1. Ru6Cd5P (No. 71), at 5 GPa: DFT (r2SCAN) mean atomic volume 15.5 Å³/atom
2. Ta3W3Ti2 (Immm), at 16 GPa: EAM (force field) mean atomic volume 15.9 Å³/atom
3. Ge6Si3C (No. 160): PET-MAD-S 1.6 (machine-learned potential) mean atomic volume 19.8 Å³/atom
4. Pb6SiO8 (No. 216): MACE-MPA-0 (machine-learned potential) mean atomic volume 21.0 Å³/atom
5. ordered Sn0.5Si0.5C2P4 (No. 215): TM mean atomic volume 60.0 Å³/atom
6. W2ReSSe5 (No. 8): r²SCAN+D3(BJ) mean atomic volume 19.9 Å³/atom
7. Sr4CaZn (No. 123), -1.2% biaxial strain in the (001) plane: DFT-PBEsol mean atomic volume 41.1 Å³/atom
8. AgSe (No. 87), +1.2% uniaxial strain along [001]: DFT (r2SCAN) mean atomic volume 24.9 Å³/atom
9. Hf3ZrS8 (R-3m), +2.4% uniaxial strain along [1-100]: r²SCAN+D3(BJ) mean atomic volume 23.1 Å³/atom
10. AuS2Cl (No. 20): PET-OMAD-S+D3(BJ) (machine-learned potential) (remark: doubtful: it relaxed to a cell whose proportions differ from the given one's by over 8%) mean atomic volume 22.3 Å³/atom
11. Ga5AlP4Sb2 (No. 156): PET-OMAD-S (machine-learned potential) mean atomic volume 22.7 Å³/atom
12. MoIrNi (No. 11), -0.5% biaxial strain in the (001) plane: HSEsol mean atomic volume 12.9 Å³/atom
13. Fe14AlSi (No. 65): DFT-PBEsol mean atomic volume 10.9 Å³/atom
14. Ta3PdAu2 (No. 123): hybrid DFT (HSE06) mean atomic volume 16.9 Å³/atom
15. Li2BaSiO4 (No. 121), +1% biaxial strain in the (100) plane: r²SCAN+rVV10 mean atomic volume 12.3 Å³/atom; vs expt.: unstrained Li2BaSiO4 (P63cm): volume = 12.55 Å³/atom (298 K, diffraction)
16. MnFePtNi5 (Amm2): hybrid DFT (HSE06) mean atomic volume 12.1 Å³/atom